KAgPo (space group #129) | HSE06 | ΔEf -0.63 eV atom⁻¹
cuprite Cu₂O | rev-vdW-DF2 | calculated direct band gap 0.612 eV [observed: band gap = 2.0 eV (bulk)]
LaMoN₃ (space group #63) | mBEEF (remark: doubtful) | hole effective mass (harmonic mean over directions) 1.324 m0
Zn2GeTe4 (space group I-4) | r2SCAN | lowest Γ-point phonon frequency excluding acoustic modes (imaginary reported as negative) 57.64 cm-1
AuAlS2 (space group I-42d) | HSE06 | calculated energy gap 1.90 eV
LiHgBiF₆ (space group #143), +0.5% [0001] uniaxial strain | PBEsol | calculated direct band gap 3.806 eV
PbSi₇C₈ (space group #115) | PET-OMAD-S+D3(BJ) (machine-learned potential) | V/N 10.9 Å3/atom
orthorhombic LaTaO₄, +2% [010] uniaxial strain | SevenNet-0 (machine-learned potential) | V/N 14.3 Å3/atom [observed: unstrained LaTaO4 (Cmc21): volume = 13.63 Å³/atom (diffraction)]
Mg₂Cd₃Se₃Te₂ (space group #160) | HSE06 | a 4.423 angstrom | cell length c 54.02 angstrom | ρ 4.779 g/cm3 | average nearest-neighbor distance 2.662 angstrom | shortest Te–neighbor distance in the first coordination shell 2.751 angstrom | maximum first-shell bond length around tellurium 2.831 angstrom
In₃BN₂As₂ (space group #8) | PET-MAD-S 1.6 (machine-learned potential) | ΔEf -0.03 eV atom⁻¹
Cs₂KLa₃Te₆ (space group #12) | PBEsol | one-third of the trace of the high-frequency dielectric tensor 6.341 | mean long-wavelength refractive index 2.518
ZrRh₂Pd (space group #123), keeping the TiRh₂Pd lattice | PBEsol | phonon-limited basal-plane resistivity at 300 K 9.042 uOhm cm | 300 K lattice-scattering resistivity along c 9.247 uOhm cm | electron-phonon coupling strength λ 0.265 | electron MFP at 300 K 9.701 nm